At the r2SCAN+U level, YbCrO3 (Pnma) shows a density ρ of 8.47 g/cm3 and a formation energy ΔE<sub>cp</sub> relative to the most competing phases of -32 meV atom⁻¹.
According to r2SCAN+rVV10, Ra3In2O5Cl2 (I4/mmm) has an atomic volume of 20 Å³ per atom.
At the DFT (r2SCAN) level, CrRb<sub>2</sub>F<sub>5</sub> (Cmcm) shows a largest atomic magnetic moment of 2.35 Bohr magnetons, a magnetization of 0.00 T and a min(E<sub>non</sub>-FM) − E<sub>FM</sub> of -11 meV per magnetic atom.
When Ir2Ca2Si (C2/c) is measured, the volume is 20.21 Å³/atom (diffraction). At the DFT (r2SCAN) level, Ir<sub>2</sub>Ca<sub>2</sub>Si (C2/c) shows an atomic volume of 20 Å³ per atom.
At the DFT (r2SCAN) level, IrLaSi<sub>3</sub> (I4mm) shows a net magnetic moment μ of 0.0 μB per atom.
According to DFT (r2SCAN), BeHfSi (P6<sub>3</sub>/mmc) has a bulk elastic modulus of 153 GPa.
According to hybrid DFT (HSE06), BaSi<sub>2</sub>As<sub>2</sub> (P4<sub>2</sub>mc) has a calculated energy band gap of 0.8 eV.
According to DFT (r2SCAN), HfCo2Si2 (I4/mmm) has a bulk elastic modulus of 207 GPa.